DFT results

MACE-MPA-0 (machine-learned potential) predicts that Ta2BaK2O7 (I4/mmm) (remark: without LO-TO splitting) has a top zone-centre optical mode of 800 cm⁻¹. DFT (PBEsol) predicts that Zr2AgAl (Pmm2) has an atomic volume of 19.0 Å³/atom. HSE06+D3(BJ) gives BiAlSe (P21/m) (+2.4% [010] uniaxial strain) a calculated band gap Eg of 0.98 eV. HISS gives Mn2CaP2 (P-3m1) (+1.5% strain along [0001], no Poisson relaxation) (remark: doubtful) a strain energy of 1.568 meV atom⁻¹ and a uniaxial normal stress (compression negative) of 1.561 GPa. DFT (r2SCAN) gives BaSrZn4O6 (C2/m) a theoretical density of 6.279 g cm⁻³, a ⟨dNN⟩ of 2.110 Å, a unit-cell parameter a of 5.497 Å, a b of 10.46 Å, a unit-cell parameter c of 5.495 Å and a β (conventional cell) of 102.7 °. HISS predicts that InGeS3 (C2/m) has a calculated lowest direct bandgap of 2.111 eV. HISS gives Cu2LaGeSi (I4mm) a compression modulus of 106 GPa. HLE17 predicts that SnBaTe2 (R-3m) has an average electron effective mass of 0.29 m0. DFT (r2SCAN) gives SnNiPdTi (F-43m) an atomic volume of 15.3 Å³/atom. DFT (LDA) predicts that TlLi2NO4 (I-42m) (remark: doubtful) has a harmonic average of the effective mass of holes over crystal directions of 0.668 m0. HSE06+BSE gives rock salt SrO (Fm-3m) (applied [001]–[110] shear of +3.6%) a real part of the complex refractive index at 589 nm with excitonic effects of 2.084. Experiment gives unstrained SrO (Fm-3m) a refractive index of 1.87 (average index). DFT (r2SCAN) gives ZrYB4 (P6/mmm) (2/2 SL) an e-ph resistivity at 300 K (I ∥ ab) of 12.66 μΩ·cm, a ρc (phonon-limited, 300 K) of 27.77 μΩ·cm, a λ of 0.329 and a mean free path le of conduction electrons at 300 K of 13.67 nm. DD-r2SCANH gives Zn3CdS4 (Amm2) a calculated lowest direct bandgap of 3.385 eV. In experiments on Cd0.25Zn0.75S (alloy, P63mc), the band gap is 3.2 eV (film, optical absorption). DFT (r2SCAN) predicts that Zr3N2O3 (Cmcm) has a formation energy per atom of -2.90 eV per atom. SCAN predicts that PbSiO4 (C2221) (remark: doubtful: it includes the strain energy of another functional's geometry) has a formation energy per atom of -1.80 eV per atom. HSE12 gives SnSi2 (I-4m2) (2 GPa) a calculated band gap Eg of 0.97 eV.